| formula | symmetry | system | theory | remark | result | experiment |
|---|---|---|---|---|---|---|
| Sr3SiSe | No. 156 | under 1 GPa pressure | DFT-PBE | - | calculated direct band gap 0.580 eV | - |
| Ge3N2P2 | No. 6 | (001) biaxial strain, ε = +2% | DFT-r2SCAN | - | density of electronic states g(E) within roughly 0.4 eV on either side of the Fermi level 0.134 states/eV per atom | - |
| ScAl3O6 | No. 146 | - | DFT-PBEsol | - | calculated direct band gap 5.217 eV | - |
| In2GaP3 | No. 44 | [010]–[001] shear strain: +4.5% | DFT-PBEsol | - | lowest zone-center optical phonon frequency (negative if imaginary) 66.04 cm-1 | - |
| ZrNbP | No. 62 | (001) biaxial strain, ε = -1.2% | DFT-PBEsol | - | unit-cell parameter a 6.747 Å; b lattice parameter 3.498 Å; lattice parameter c 8.303 Å; density 7.291 g cm⁻³; mean nearest-neighbor separation 2.567 Å; shortest center-to-vertex distance in the Nb coordination polyhedron 2.519 Å | ZrNbP (Pnma): a = 6.886, b = 3.571, c = 8.337 Å (diffraction, on the paper's own axes) |
| Y2GaPb2As | No. 38 | in the Y2GaSn2As lattice | DFT-PBE | - | density of electronic states g(E) within roughly 0.2 eV on either side of the Fermi level 0.388 states/eV per atom | - |
| Sr2ZrPbO6 | P4/mmm | - | SevenNet-l3i5 (machine-learned potential) | without LO-TO splitting | ω_max(Γ) 692 cm-1 | - |
| Pt5Ga3 | No. 65 | under 5 GPa pressure | DFT-PBE | - | unit-cell parameter a 7.485 Å; b lattice parameter 8.017 Å; lattice parameter c 3.968 Å; density 16.52 g cm⁻³; mean nearest-neighbor separation 2.617 Å; shortest center-to-vertex distance in the Pt coordination polyhedron 2.524 Å | Pt5Ga3 (Cmmm): a = 7.44, b = 8.031, c = 3.948 Å (diffraction, on the paper's own axes) |
| HfSn3S8 | No. 166 | - | DFT-PBEsol | - | density 4.767 g cm⁻³; mean nearest-neighbor separation 2.556 Å; unit-cell parameter a 7.328 Å; lattice parameter c 17.78 Å; average of the 6 shortest interatomic distances from the Hf site 2.550 Å | - |
| ordered Sc0.75In0.25N | No. 65 | under uniaxial strain of -1% in the [001] direction | DFT-PBE | - | longest In bond length in the first coordination shell 2.365 Å; mean transverse normal strain 0.214 % | - |
| Sn3S2Se | P-3m1 | +0.5% uniaxial strain along [11-20] | DFT-r2SCAN | - | average volume per atom 25 Å³ per atom | - |
| α-cristobalite SiO2 | - | - | DFT-r2SCAN | - | Hill shear modulus 42.41 GPa; polycrystalline Young's modulus (Hill) 64.61 GPa; elastic stiffness constant C11 57.21 GPa; elastic stiffness constant C12 4.70 GPa; elastic stiffness constant C13 -9.06 GPa; elastic stiffness constant C33 46.73 GPa | shear modulus = 39.1 GPa (α-cristobalite, 298 K, Voigt-Reuss-Hill average), Young's modulus = 65 GPa (low cristobalite, 296 K), C11 = 59.4 GPa (single crystal, Brillouin scattering), C12 = 3.8 GPa (Brillouin scattering), C13 = -4.4 GPa (single crystal, Brillouin scattering), C33 = 42.4 GPa (single crystal, Brillouin scattering) |
| ZnCd3O4 | P-43m | +0.75% uniaxial strain along [001] | DFT-PBE | - | energy difference ΔE with respect to the unstrained lattice 0.077 meV per atom; uniaxial stress σ (positive in tension) 0.214 GPa | - |
| BaAg2O2 | I41/amd | +1% biaxial strain in the (110) plane | DFT-PBEsol | doubtful: the differences between the cells may be largely numerical noise or rounding | electron effective mass m* 0.96 m0 | - |
| monoclinic BaBiO3 | No. 12 | - | DFT-r2SCAN | - | average volume per atom 17 Å³ per atom | volume = 16.42 Å³/atom (diffraction) |
| CdCu5 | No. 191 | - | SCAN | - | calculated energy gap 0.0 eV | - |